MACE-MPA-0 (machine-learned potential) gives N<sub>3</sub>Ta<sub>2</sub>V in P-6, No. 174 a volume of 10.5 Å³/atom.
DFT-r2SCAN predicts that fcc Cu (at 4.5 GPa) has a volume of 11.2 Å³/atom. Experimentally, Cu (Fm-3m) at ambient pressure has a volume of 11.81 Å³/atom (diffraction).
DFT-PBE gives alpha-Ca a volume of 42.3 Å³/atom. Experiment gives it a volume of 43.93 Å³/atom (298 K, diffraction).
DFT-PBE gives L12 Co<sub>3</sub>Ta (-1% uniaxial strain along [001]) a volume of 12.0 Å³/atom. In experiments on unstrained Co3Ta (Pm-3m), the volume is 12.36 Å³/atom (diffraction).
DFT-PBEsol gives Mg<sub>2</sub>Sb<sub>2</sub>Sr in P-3m1, No. 164 a volume of 29.7 Å³/atom. As measured, Mg2Sb2Sr (P-3m1) has a volume of 29.96 Å³/atom (diffraction).
DFT-PBEsol gives MgS<sub>3</sub>Ti in R-3, No. 148 a volume of 18.7 Å³/atom.
DFT-r2SCAN predicts that Hf2CN in R3m has a volume of 15.2 Å³/atom.
WC gives K2Te in Fm-3m (-1% uniaxial strain along [001]) a volume of 44.4 Å³/atom. In experiments on unstrained K2Te (Fm-3m), the volume is 46.50 Å³/atom (diffraction).